Formula; Symmetry; Case; Theory; Remark; Result; experiment
vanadium tetraphosphide; -; thin (001)-oriented layer, about 8 Å thick, with As for the outermost P; PBEsol; -; vacuum work function 5.01 eV; -
Al₄CoCu; P3m1, #156; neutral cobalt vacancy, 24-atom cell; PBEsol+DMFT; -; "largest screened d-shell local moment in the paramagnetic phase 0.288 μB; max. instantaneous d moment 1.348 μB"; -
CuHgIS; Pna2₁, #33; -; PET-OMat-S (machine-learned potential); -; ΔH_f -0.26 eV/atom; -
F₅Fr₂OV; I4mm, #107; (100) face, 6.3 Å film; HSE06; -; "mean nearest-neighbour distance 2.062 Å; distance between the top and bottom atomic planes of the slab 5.449 Å; shortest nearest-neighbor distance 1.588 Å"; -
BaCdOS; -; thin (11-20)-oriented layer, about 8 Å thick (on the ordered crystal's own axes), with Sr for the outermost Ba; PBEsol; -; CBM depth below vacuum 2.91 eV; -
Zr3Ag5; P4/mmm; (110) surface, 4.7 Å film; HSE06; doubtful: it includes the strain energy of another functional's geometry; surface energy σ 1.23 J/m^2; -
GeSc₅Te₄; I4/m, #87; -; LDA; -; average DOS within approximately ±0.2 eV of the Fermi level 0.639 states/eV per atom; -
Li₂S₃U; C2/m, #12; -; mBEEF; -; highest spin moment of any atom 2.070 μB; -
CoFe₂Pt; I-4m2, #119; neutral cobalt antisite on the platinum site, 36-atom cell; N12; -; "average DOS within approximately ±0.4 eV of the Fermi level 1.071 states/eV per atom; spin polarization ratio near the Fermi energy -54.68 %; total spin moment m_s of the cell 66.89 μB; highest spin moment of any atom 2.694 μB"; -
Al2O3; P21/c; (001) surface, 10.1 Å film; LDA; doubtful: it includes the strain energy of another functional's geometry; surface energy σ 1.69 J/m^2; Al2O3 (phase not stated): mean surface energy 0.905 J/m² (face)
GaIn₃P₄; I-42m, #121; (100) face, 11.5 Å film; MS-PBEl; -; theoretical bandgap 1.53 eV; In0.75Ga0.25P (P63mc): band gap 1.6 eV (nanostructure, 10 K, photoluminescence assigned to band-to-band emission)
Rh₈Ru; I4/mmm, #139; (100) face, 8.0 Å film; HSE06; -; average DOS within approximately ±0.2 eV of the Fermi level 0.771 states/eV per atom; -
In4Se3S; P2/m; sheet, 1 layer; HSE12s; -; theoretical E_g^dir 2.493 eV; -
Al₄Cu₅Ni; P3m1, #156; -; vdW-DF-C09; -; average DOS within approximately ±0.4 eV of the Fermi level 0.497 states/eV per atom; -
LaAu2Zn2; I4/mmm; neutral La vacancy, 25-atom cell, from the pure elements; r²SCAN; -; E_f 3.73 eV; -
MgHgS2; R-3m; -; HSE06; -; theoretical bandgap 2.62 eV; -
Se₅SnTe₅Zr₄; P3m1, #156; neutral selenium vacancy (site 1 of 5), 45-atom cell; rVV10; -; average DOS within approximately ±0.4 eV of the Fermi level 0.433 states/eV per atom; -
AuBaO₂; C2/m, #12; (110) face, 8.8 Å film; PBEsol+D3(BJ); -; vacuum work function 4.71 eV; -
sigma-Ni2P2O7; P21/c; (010) surface, 14.7 Å film; r²SCAN; not the ground state; CBM depth below vacuum 5.03 eV; -
orthorhombic perovskite neodymium scandate; -; -; HSE06; -; highest spin moment of any atom 2.880 μB; ordered moment 2.07 μB (for Nd, 0.5 K, powder neutron diffraction)
AgBiMg; F-43m, #216; (110) face, 16.4 Å film; r²SCAN; -; vacuum work function 4.11 eV; -
N₈NbTi₇; R-3m, #166; -; HSE06; -; average DOS within approximately ±0.4 eV of the Fermi level 0.331 states/eV per atom; -
Magnéli phase O₁₁Ti₆; -; -; HSE06; -; "average DOS within approximately ±0.4 eV of the Fermi level 0.101 states/eV per atom; spin polarization ratio near the Fermi energy 73.42 %; highest spin moment of any atom 0.473 μB"; -
Ti3MoRuCo; P4mm; Nb substituting for Mo, 1 in 4; PET-OMat-S (machine-learned potential); -; substitution energy E_sub 0.47 eV; -